DFT results

Calculations on LaMgNi₂Ga₂ (P-3m1, #164) (P = 6 GPa) with LDA (VWN) yield a DOS near EF (about ±0.2 eV) of 0.595 states/eV per atom. With rSCAN, we obtain for Au₄AgSn₃ (Pmm2, #25) (ε_[001] = +2%, uniaxial) a DOS near EF (about ±0.2 eV) of 0.368 states/eV per atom. With DFT-PBEsol, we obtain for La2PdSi3 (Pmm2) (+1% biaxial strain in the (001) plane) a DOS near EF (about ±0.2 eV) of 0.428 states/eV per atom, a strain energy per atom of 2.134 meV atom⁻¹ and a half-trace of the in-plane stress tensor (compression negative) of 1.615 GPa. With optB88-vdW, we obtain for Ti₂SnS₅Se (P3m1, #156) a DOS near EF (about ±0.2 eV) of 0.151 states/eV per atom. With hybrid DFT (HSE06), we obtain for BaMgIn3 (I-4m2) a DOS near EF (about ±0.2 eV) of 0.269 states/eV per atom. Calculations on WPdPt (Cmcm, #63) ((100)-plane biaxial strain: +3.6%, cell clamped out of plane) with DFT (LDA) yield a DOS near EF (about ±0.2 eV) of 0.688 states/eV per atom. Calculations on HfCuAg (I4mm, #107) with AM05 yield a DOS near EF (about ±0.2 eV) of 0.559 states/eV per atom and an average vF of 2.663 10⁵ m/s. With DFT-PBEsol, we obtain for PdV (Pm-3m, #221) a DOS near EF (about ±0.2 eV) of 1.575 states/eV per atom and a largest on-site spin moment of 1.701 Bohr magnetons. With DFT (r2SCAN), we obtain for CsCl-type TiCo ((110)-plane biaxial strain: +3%, cell clamped out of plane) a DOS near EF (about ±0.2 eV) of 0.575 states/eV per atom, an average vF of 4.092 10⁵ m/s, a DOS spin polarization near EF of 64.33 %, a largest on-site spin moment of 1.496 Bohr magnetons, a strain energy per atom of 26.31 meV atom⁻¹ and a half-trace of the in-plane stress tensor (compression negative) of 9.762 GPa. With HISS+SOC, we obtain for TaNbN (P4/nmm, #129) a DOS near EF (about ±0.2 eV) of 0.418 states/eV per atom. With DFT (LDA), we obtain for HfTaW (Imma, #74) a DOS near EF (about ±0.2 eV) of 1.033 states/eV per atom. With DFT (LDA), we obtain for HfLi₂ (P6/mmm, #191) a DOS near EF (about ±0.2 eV) of 0.647 states/eV per atom and an average vF of 3.904 10⁵ m/s. Calculations on Al₃B₂NAs₄ (R3m, #160) (with the lattice vectors of Ga₃B₂NAs₄) with r2SCAN+SOC yield a DOS near EF (about ±0.2 eV) of 0.026 states/eV per atom. With r2SCAN+rVV10, we obtain for gray As (R-3m, #166) (ε_[11-20] = -3%, uniaxial) a DOS near EF (about ±0.2 eV) of 0.106 states/eV per atom, a strain energy per atom of 5.403 meV atom⁻¹ and a stress along the uniaxial loading direction (positive for tension) of -2.493 GPa. Calculations on La₃YBi₄ (Cmmm, #65) (sheared by +4.5% between the [100] and [001] axes) with BEEF-vdW yield a DOS near EF (about ±0.2 eV) of 0.128 states/eV per atom, a strain energy per atom of 11.52 meV atom⁻¹ and a tangential stress of 2.263 GPa. Calculations on Pt3Si2 (P-3m1) with DFT (LDA) yield a DOS near EF (about ±0.2 eV) of 0.370 states/eV per atom. With DFT-PBEsol, we obtain for V₄C₃ (Cmmm, #65) a DOS near EF (about ±0.2 eV) of 0.580 states/eV per atom, an arithmetic mean of the Voigt and Reuss shear moduli of 173.8 GPa, an aggregate Young's modulus Y (VRH) of 426.8 GPa, a ν (Hill average) of 0.228, a polycrystalline longitudinal sound velocity of 9.156 km s⁻¹ and a polycrystalline shear wave velocity of 5.438 km s⁻¹. With DFT-PBEsol, we obtain for Pt₄AgTiCu₄ (Pmmm, #47) (-3% (100) biaxial strain) a DOS near EF (about ±0.2 eV) of 0.467 states/eV per atom, a strain energy per atom of 20.76 meV atom⁻¹ and a half-trace of the in-plane stress tensor (compression negative) of -7.591 GPa. Calculations on Hf₂VPt (Fm-3m, #225) with rMS-RPBEl yield a DOS near EF (about ±0.2 eV) of 0.941 states/eV per atom, an average vF of 2.976 10⁵ m/s, a DOS spin polarization near EF of -40.24 % and a largest on-site spin moment of 1.466 Bohr magnetons. With DFT (r2SCAN), we obtain for delta′-NbN (P6₃/mmc, #194) (P = 10 GPa) a DOS near EF (about ±0.2 eV) of 0.173 states/eV per atom, an average vF of 4.794 10⁵ m/s, an arithmetic mean of the Voigt and Reuss shear moduli of 230.7 GPa, an aggregate Young's modulus Y (VRH) of 574.6 GPa, an elastic stiffness coefficient c11 of 677.2 GPa and an elastic stiffness coefficient c12 of 256.5 GPa. Experimentally, NbN (hexagonal epsilon, P63/mmc) at ambient pressure has a shear modulus of 201 GPa (ceramic, 300 K, ultrasonic measurements). Experimentally, NbN (phase not stated) at ambient pressure has a Young's modulus of 493 GPa. With MGGAC, we obtain for Ti₃MnFe₂ (P4/mmm, #123) (P = 2 GPa) a DOS near EF (about ±0.2 eV) of 0.414 states/eV per atom, a DOS spin polarization near EF of -56.50 % and a largest on-site spin moment of 1.294 Bohr magnetons. With optB88-vdW, we obtain for SrPtMg₂Si (I4mm, #107) a DOS near EF (about ±0.2 eV) of 0.416 states/eV per atom. Calculations on Ca2Hg2SiGe (P-6m2) with WC yield a DOS near EF (about ±0.2 eV) of 0.196 states/eV per atom. With hybrid DFT (HSE06), we obtain for Sc₂Te (P6₃mc, #186) a DOS near EF (about ±0.2 eV) of 1.016 states/eV per atom.